Calculated properties

PBEsol run on MoReS2Te2, isolated sheet, uniaxial strain εxx = -2.4%, x ∥ shortest lattice vector (remark: doubtful) finished: work function Φ = 3.78 eV
PBEsol run on magnesium cadmium zinc oxide MgCdZnO3 (space group #8), +3% [010]/[001] shear strain finished: mean nearest-neighbor separation = 2.003 angstrom, shortest Zn–neighbor distance in the first coordination shell = 1.962 angstrom, maximum first-shell bond length around zinc = 1.991 angstrom
PBEsol run on CuZrTeO6 (space group #102) finished: maximum spin magnetic moment on a single atom = 0.627 μB
PBEsol run on yttrium lutetium tantalum oxide YLuTa2O8 (space group #3) finished: mean atomic volume = 12.0 Å³/atom
WC run on GeSe2, isolated sheet finished: work function Φ = 5.60 eV
PBE run on PdNiGeSi (space group Pmc21), +2% biaxial strain in the (001) plane finished: a-axis length = 3.517 angstrom, b = 6.186 angstrom, cell length c = 5.391 angstrom, calculated density = 7.528 g/cc, mean nearest-neighbor separation = 2.384 angstrom, shortest Ni–neighbor distance in the first coordination shell = 2.367 angstrom
PET-OMAD-S (machine-learned potential) run on Mo2Ti2CN3 (space group #160) finished: c44 = 184.3 GPa, ν (Hill average) = 0.294, polycrystalline P-wave velocity = 7.975 km s⁻¹, isotropic aggregate VS = 4.311 km s⁻¹, elastic Debye temperature θD = 671.7 K
PBEsol run on cadmium zinc oxide Cd5ZnO6 (space group #164), (0001) plane strained biaxially by +1.5% finished: strain energy = 3.335 meV per atom, ⟨σ∥⟩ (tension positive) = 3.061 GPa
SevenNet-l3i5 (machine-learned potential) run on Hg3S2Se (space group P3m1) finished: lowest zone-center optical phonon frequency (negative if imaginary) = 15.88 cm-1
PBE run on molybdenum selenide MoSe2, isolated sheet (remark: without LO-TO splitting) finished: maximum zone-center phonon frequency (no LO-TO splitting) = 343 cm-1
HSEsol run on ordered In0.75Ga0.25As (space group #215) finished: computed energy band gap = 0.22 eV; vs experiment: In0.75Ga0.25As (alloy, F-43m): band gap = 0.57 eV (12 K, band-to-band photoluminescence peak)
PBE+U run on lithium mercury iron fluoride Li2HgFeF7 (space group #74) finished: maximum spin magnetic moment on a single atom = 4.430 μB